Calculated properties

compound  symmetry  case  method  result  lab value
beta-GaO(OH)  -  -  r2SCAN, static, by perturbation theory  static powder SHG coefficient 0.75 pm/V; directional maximum of static d_SHG for like polarizations 1.09 pm/V  -
MgSc2S4  P-3m1, No. 164  -  Slack's formula on r2SCAN's elastic constants  phonon thermal conductivity at T = 300 K (Slack model) 1.8 W m-1 K-1  -
RbTlBr2  P4/mmm, No. 123  -  r2SCAN+rVV10  volume per atom 32.1 Å^3/atom  -
ScMoCrGa  P42/mmc  -  r2SCAN+rVV10  electron density-of-states effective mass 2.72 m₀; lightest principal electron mass 0.89 m₀; heaviest principal electron mass 1.11 m₀; splitting between the lowest and next conduction bands at the conduction band minimum 0.40 eV; hole DOS mass 3.17 m₀; mh* along the lightest direction 1.09 m₀  -
Zr2TaCN2  P-3m1, No. 164  -  DFT-r2SCAN  magnetic moment 0.00 Bohr magnetons per atom  -
CrO3  Cmcm, No. 63  -  r2SCAN+rVV10  magnetic moment 0.00 Bohr magnetons per atom  -
monoclinic B2S3  P21/c, No. 14  -  DFT-HSE06  calculated minimum direct energy gap 3.35 eV  -
W2ReSi2  P4/mbm, No. 127  -  DFT-r2SCAN  magnetic moment 0.00 Bohr magnetons per atom  -
Ti3NbPb2C2  P3m1, No. 156  -  DFT-r2SCAN  calculated energy band gap 0.00 eV  -
NiF  Cmmm, No. 65  -  r2SCAN+U  calculated energy band gap 0.18 eV  -
Cs2Ba2CeO5  C2, No. 5  -  DFT-r2SCAN  magnetic moment 0.00 Bohr magnetons per atom  -
defect chalcopyrite CdIn2Te4  I-4, No. 82  -  DD-RSH-CAM with spin-orbit coupling  calculated energy band gap 1.61 eV  band gap = 1.15 eV (indirect)
CsPd5BiS2  P4/mmm, No. 123  -  DFT-PBEsol  magnetic moment 0.00 Bohr magnetons per atom  -
RbFeSe2  Immm, No. 71  -  r2SCAN+rVV10  maximum local moment m_max 3.30 μ_B; μ_0M_s 0.00 T; energy advantage of parallel spin alignment over the best alternative arrangement -504 meV per magnetic atom  RbFeSe2 (C2/c): ordered moment = 2.66 μB (powder, for Fe, neutron diffraction)
Cs4NaBi2  R-3m  -  r2SCAN+rVV10  highest nuclear quadrupole resonance frequency of ²⁰⁹Bi 180.79 MHz  -
RbClO3  R3m  -  DFT-r2SCAN  calculated energy band gap 5.67 eV  -
CaPdCuGe2  I-4m2  -  DFT-PBEsol  density 6.65 g/cm3; density of states at the Fermi level 0.45 per eV per atom  -
Rb2KScF6  I4/m  ion: Cr3+, site: Sc  NEVPT2  vertical excitation energy to the ⁴T2 state of Cr(III) 2.00 eV; Cr(III) ⁴T1(F) vertical excitation energy 3.03 eV  -
Ba3Mg4Ga4  I4/mmm, No. 139  -  DFT-r2SCAN  magnetic moment 0.00 Bohr magnetons per atom  -
KNb(BO3)2  R-3, No. 148  -  r2SCAN+rVV10  magnetic moment 0.00 Bohr magnetons per atom  -
CeNCl  P4/nmm, No. 129  -  DFT-HSE06  calculated minimum direct energy gap 2.58 eV  -
Sr2TaTcO6  Fm-3m  -  DFT-r2SCAN  volume per atom 12.8 Å^3/atom  -
NaCaBe4As4  Cmmm, No. 65  -  r2SCAN+rVV10  density 3.87 g/cm3; energy above the convex hull of competing phases 55 meV atom⁻¹; atomisation energy per atom 3.64 eV/atom; density of states at the Fermi level 0.18 per eV per atom  -
BiOI  Pnma, No. 62  -  DFT-r2SCAN  electronic contribution to the dielectric constant 7.03  -
NaLi5Sn2  R3m, No. 160  -  DFT-r2SCAN  formation energy from the elements -0.33 eV/atom  -
PaO2(IO3)  Pmn21, No. 31  -  DFT-r2SCAN  density 5.92 g/cm3; energy above the convex hull of competing phases 27 meV atom⁻¹; atomisation energy per atom 5.14 eV/atom  -
NaBeP  P63/mmc, No. 194  -  r2SCAN, of the electrons alone, at long wavelengths  birefringence Δn 0.385; index of refraction (n) 2.560  -
SrCd2In  P4/mmm, No. 123  -  DFT-PBEsol  density 6.68 g/cm3; density of states at the Fermi level 0.61 per eV per atom  -
Rb2CaSiO4  Pmn21, No. 31  -  DFT-PBEsol  magnetic moment 0.00 Bohr magnetons per atom  -
CaY2Po3  P-3m1  -  DFT-PBEsol  density 7.44 g/cm3; density of states at the Fermi level 0.46 per eV per atom  -
CsYO2  I-42d, No. 122  -  r2SCAN, of the electrons alone, at long wavelengths  index of refraction (n) 1.771; birefringence Δn 0.032  -
ZrTaN2  R-3m, No. 166  -  DFT-r2SCAN  magnetic moment 0.00 Bohr magnetons per atom  -